| formula | space group | system | experiment | functional | remark | result |
|---|---|---|---|---|---|---|
| BaHfPb2O6 | P4mm | - | - | GGA-PBEsol | - | lowest optical phonon at the zone centre (negative if imaginary) -94.10 cm⁻¹ |
| TiZrS3Se | Cm | - | - | PBEsol+SOC | doubtful: the gap is so narrow that the bands may be crossed or inverted | computed band gap 0.1 eV |
| Cu6SnWSeS7 | R3m | - | - | PET-MAD-S 1.6 (machine-learned potential) | - | transverse speed of sound in a polycrystal 2.141 km/s; elastic Debye temperature 262.2 K |
| Ti2NbSi2 | P4/mbm | - | - | WC | - | volume 15 Å³ per atom |
| TeSbI | P21/m | - | TeSbI (phase not stated): optical gap 1.28 eV (in the basal plane, E perpendicular to c) | HSE06+D3(BJ) | - | computed band gap 1.3 eV |
| LiAg2Si | Fm-3m | - | - | GGA-PBEsol | - | lowest optical phonon at the zone centre (negative if imaginary) 104.3 cm⁻¹; electron-phonon coupling constant λ 0.327; electrons' mean free path at 300 K 14.96 nm |
| CsAgO2 | C2/c | - | - | SevenNet-l3i5 (machine-learned potential) | - | bulk modulus 24 GPa |
| Cd7S3SeTe3 | R3m | - | - | GGA-PBEsol | - | volume 29 Å³ per atom |
| In2Sn2BiSb | P-4m2 | - | - | r²SCAN | - | density of states within about 0.4 eV of the Fermi level 0.459 states/eV per atom |
| Ru2Cu | R32 | - | - | r²SCAN | - | density 11.31 g/cm³; mean distance to the nearest neighbour 2.606 Å; lattice constant a 4.622 Å; lattice constant c 12.65 Å; mean distance from the Cu site to its 12 nearest neighbours 2.638 Å |
| Sr2BeP2 | Cmc21 | - | - | HSE | - | formation energy -1.0 eV per atom |
| Cd2Zn4S3Se3 | P3m1 | +1% biaxial strain in the (10-10) plane | - | Stillinger-Weber (force field) | without LO-TO splitting | highest zone-center phonon 429 cm⁻¹ |
| MnGeN2 | P63/mmc | - | - | HSE | doubtful; without LO-TO splitting | highest zone-center phonon 795 cm⁻¹ |
| Hf4AuGaN2 | P-6m2 | - | - | GGA-PBEsol | - | lowest optical phonon at the zone centre (negative if imaginary) 52.01 cm⁻¹; resistivity from phonons at 300 K (in the basal plane) 22.86 μΩ cm; resistivity from phonons at 300 K (along c) 72.53 μΩ cm; electron-phonon coupling constant λ 0.355; electrons' mean free path at 300 K 7.081 nm |
| CsAuC2 | P4/mmm | - | - | PBEsol+D3(BJ) | - | formation energy 0.4 eV per atom |
| MnZn3Se4 | P-43m | - | - | HSE | - | formation energy -0.8 eV per atom |
| ZnScInSSe3 | P1 | - | - | HSE | - | highest zone-centre vibration of the computed cell 341.5 cm⁻¹; energy of mixing from ZnIn2SSe3 and ZnSc2SSe3 in the P1 structure 8.338 meV/atom |
| NbPt | P4/nmm | - | - | HSE | - | bulk modulus 232 GPa |
| CsK3Au2Sb2 | Pm | - | - | r²SCAN | - | lowest optical phonon at the zone centre (negative if imaginary) 34.74 cm⁻¹ |
| CdTi2Mo | P4/mmm | - | - | r²SCAN | - | formation energy -0.1 eV per atom |
| ZrRhNiIn | F-43m | - | - | HSE | - | lowest optical phonon at the zone centre (negative if imaginary) 102.2 cm⁻¹ |
| L21 FeCo2Ga | - | - | formation enthalpy -103.2 kJ/mol, or -0.2674 eV/atom (powder, 298 K, high-temperature direct synthesis calorimetry) | SOGGA | - | formation energy -0.3 eV per atom |
| SrCaO2 | R-3m | -4.5% equibiaxial strain in (11-20) | - | HSE | - | computed smallest direct gap 4.966 eV |
| Zn3CdS4 | Amm2 | - | Cd0.25Zn0.75S (alloy, P63mc): band gap 3.2 eV (film, optical absorption) | GLLB-SC | - | computed band gap 3.2 eV |